First-principles data

Na2Mg2CS (P4mm, #99) by PBEsol => cell volume per atom 18.0 Å^3/atom
Co2Pt2SiGe (P-6m2, #187) by PBEsol => cell volume per atom 13.0 Å^3/atom
Rb2KCrF6 (Fm-3m) by PBEsol => cell volume per atom 16.9 Å^3/atom [expt.: volume 17.14 Å³/atom (diffraction)]
Ti2MnIr (P4/mmm) by RPBE => cell volume per atom 14.3 Å^3/atom
YInGa2N4 (Pmmm, #47) by vdW-DF => cell volume per atom 12.9 Å^3/atom
rock-salt PbS, starting from the R3m structure by MACE-MPA-0 (machine-learned potential) => cell volume per atom 27.3 Å^3/atom [expt.: volume 25.91 Å³/atom (150 K, diffraction)]
Ni2CuSn (Amm2, #38) by PET-OMat-S (machine-learned potential) => cell volume per atom 13.3 Å^3/atom [expt.: Ni2CuSn (Fm-3m): volume 13.05 Å³/atom (diffraction)]
Pb3HfTi2O9 (Cmmm, #65) by r²SCAN => cell volume per atom 12.9 Å^3/atom
ZnIn2S4 (Aem2, #39) by PET-OMat-S (machine-learned potential) => cell volume per atom 25.0 Å^3/atom [expt.: ZnIn2S4 (R3m): volume 22.90 Å³/atom (diffraction)]
LiAu7O4 (C2/m) by SevenNet-l3i5 (machine-learned potential) => cell volume per atom 16.7 Å^3/atom
Cd4Hg2SSe5 (P3m1, #156), +1.6% isotropic strain within the (11-20) plane by PBE+D3(BJ) => cell volume per atom 28.7 Å^3/atom
CuAl2-type Ta2Ni by SevenNet-0 (machine-learned potential) => cell volume per atom 15.8 Å^3/atom [expt.: volume 15.55 Å³/atom (diffraction)]
Co3NiSi4 (R3, #146) by PBE => cell volume per atom 11.0 Å^3/atom
Mo6IrAu (Pm-3, #200), +2% isotropic strain within the (110) plane by PBE => cell volume per atom 16.1 Å^3/atom
wurtzite InP by GFN1-xTB (tight binding) => cell volume per atom 26.7 Å^3/atom [expt.: InP (F-43m): volume 25.03 Å³/atom (diffraction)]
CuF2 (P42/mnm, #136) by SevenNet-0 (machine-learned potential) => cell volume per atom 11.6 Å^3/atom [expt.: CuF2 (P21/c): volume 11.45 Å³/atom (diffraction)]